Calculated properties

[BLYP] Ta-Ag compound Ta2Ag (No. 164): mean density of states in a window of roughly ±0.2 eV centred on E_F = 0.731 states/eV per atom, average v_F = 4.955 10⁵ m/s
[GFN1-xTB (tight binding)] Ga2PAs (P3m1), +1.5% biaxial strain in the (0001) plane: elastic strain energy = 4.131 meV atom⁻¹, average in-plane normal stress (+ tensile, − compressive) = 1.871 GPa
[DFT-PBEsol] chalcopyrite zinc tin diarsenide (No. 122), at 3 GPa (remark: doubtful: so small a gap may close between the k-points): theoretical band gap E_g = 0.10 eV [experiment: ZnSnAs2 (chalcopyrite, I-42d) at ambient pressure: band gap 0.73 eV (at Γ)]
[rev-vdW-DF2] ordered SnGeS1.5Se1.5 (No. 12): ρ_calc = 5.140 g/cm^3, avg. NN distance r_NN = 2.612 Å, cell length a = 18.39 Å, length of lattice vector b = 3.859 Å, c lattice constant = 6.553 Å, β angle of the conventional unit cell = 95.98 °
[DFT-PBE] Li4SrSe2Br2 (P4/mmm), +0.75% uniaxial strain along [110]: electron effective mass m* = 0.44 mₑ
[DFT-PBE] Cl6 Ge1 Zn1 (No. 148): elastic stiffness constant C13 = 20.75 GPa, elastic stiffness constant C33 = 70.74 GPa, elastic stiffness constant C44 = 14.77 GPa, polycrystalline Poisson's ratio ν (Hill average) = 0.279, longitudinal wave velocity of the polycrystalline aggregate = 3.786 km/s, transverse acoustic velocity v_T in polycrystalline form = 2.097 km/s
[DFT-r2SCAN] AlN (aluminium nitride) (No. 225), at 3 GPa: V/N = 8.2 A^3/atom [experiment: AlN (P63mc) at ambient pressure: volume 10.43 Å³/atom (diffraction)]
[optB88-vdW] Th-Rh compound ThRh2 (No. 194), at 6 GPa: mean density of states in a window of roughly ±0.2 eV centred on E_F = 0.275 states/eV per atom
[RPBE] In1 Sb1 Se3, freestanding sheet: mean density of states in a window of roughly ±0.2 eV centred on E_F = 0.239 states/eV per atom
[DFT-PBEsol] As1 Bi1 Ni2 (No. 187), -0.75% biaxial strain in the (0001) plane: V/N = 16.3 A^3/atom
[DFT-r2SCAN] Ba2TiSnO6 (barium titanium tin oxide) (No. 123), +3% biaxial strain in the (001) plane: cell length a = 4.196 Å, c lattice constant = 7.966 Å, ρ_calc = 6.359 g/cm^3, avg. NN distance r_NN = 2.192 Å, shortest O–neighbor distance in the first coordination shell = 1.921 Å, maximum distance from O to its first-shell neighbors = 2.098 Å
[PBE+D3(BJ)] CdI2-type magnesium dibromide (No. 164) (remark: without LO-TO splitting): highest phonon wavenumber at q = 0 (without LO–TO splitting) = 303 1/cm
[DFT (LDA)] Sc5InN6 (Cmmm), +3% shear strain between [100] and [001]: theoretical min. direct gap = 0.317 eV
[DFT-PBEsol] In3Sb (indium antimonide) (No. 25): V/N = 26.1 A^3/atom
[r2SCAN+rVV10] ordered Mo0.75W0.25Te2 (No. 44), +2% biaxial strain in the (010) plane, other dimensions held (remark: doubtful: two programs disagree under rev-vdW-DF2): elastic strain energy = 9.628 meV atom⁻¹
[HSE06@PBE] Ag5 Cl2 P1 S4 (No. 38): theoretical min. direct gap = 2.826 eV